Computed values

MnRh2TeO8 [P2/m] by OFR2 (remark: doubtful: it includes the strain energy of another functional's geometry) -> ΔEf -1.16 eV per atom
TaReTe4 [Amm2] by optB88-vdW -> DOS within ~0.4 eV of EF 0.693 states/eV per atom
FeCo10Ni [Pmm2], at a pressure of 15 GPa by PBEsol -> magnetic moment per atom 1.51 μB per atom
Hf4RuAlC2 [P-6m2] by MS1 -> mean atomic volume 15.7 A^3/atom
ordered YP0.25Sb0.75 [Cmmm] by PBEsol -> mean atomic volume 26.9 A^3/atom
Cu2HfSSe2 [C2/m], +1.2% [010] uniaxial strain by HSE06 -> calculated smallest valence-to-conduction band gap at the same k-point 1.767 eV, ΔE vs. the undeformed cell 0.653 meV per atom, uniaxial stress (tension positive) 0.998 GPa
Bi2O2Se [I4/mmm], +0.75% shear strain between [001] and [100] by LDA -> effective mass of electrons 0.17 mₑ [experimental value: unstrained Bi2O2Se (body-centred tetragonal, I4/mmm): electron mass 0.14 m_e (single crystal, in the basal plane, 10 K, ARPES)]
Zr4SnS10 [C2/m] by r2SCAN+D3(BJ) -> calculated smallest valence-to-conduction band gap at the same k-point 1.254 eV
La2ScFeO6 [P-6m2] by SOGGA -> ΔEf -2.57 eV per atom
TiPdZn6 [C2/m] by MS-B86bl (remark: doubtful: it includes the strain energy of another functional's geometry) -> ΔEf -0.20 eV per atom
ordered Ga0.8Al0.2Sb [Cm] by PET-MAD-S 1.6 (machine-learned potential) -> Debye characteristic temperature from elastic data 247.6 K
Li2MgNi3H9 [P-3m1], +3% biaxial strain in the (0001) plane by r2SCAN -> mean atomic volume 7.1 A^3/atom